HSE gives chalcopyrite AgAlTe2 a volume of 30.8 Å3/atom. Experimentally, it has a volume of 29.31 Å³/atom (diffraction). r²SCAN gives dolomite (CaMg(CO3)2) a volume of 10.6 Å3/atom. In experiments on it, the volume is 10.67 Å³/atom (diffraction). r²SCAN gives Nb6OsPd (space group Pm-3) a volume of 17.2 Å3/atom. r²SCAN gives Ir3Si2 (space group P-3m1) a volume of 14.1 Å3/atom. r²SCAN predicts that Ta3Mo4 (space group I4/mmm) has a volume of 16.5 Å3/atom. r²SCAN predicts that Nb3B2 (space group P4/mbm) (ISPIN = 1) has a volume of 12.7 Å3/atom. r²SCAN predicts that NiRu5Al6 (space group Immm) has a volume of 13.0 Å3/atom. r2SCAN+rVV10 gives TlTaS3 (space group Pnma) a volume of 23.0 Å3/atom. When it is measured, the volume is 22.97 Å³/atom (diffraction). r²SCAN gives PtTl (space group P63/mmc) a volume of 21.9 Å3/atom. r²SCAN gives Lu8NiGe3O20 (space group P1) a volume of 13.3 Å3/atom. r²SCAN predicts that Li3PdCu3 (space group I4mm) has a volume of 13.0 Å3/atom. r²SCAN predicts that CaNb3O6 (space group Immm) has a volume of 12.2 Å3/atom.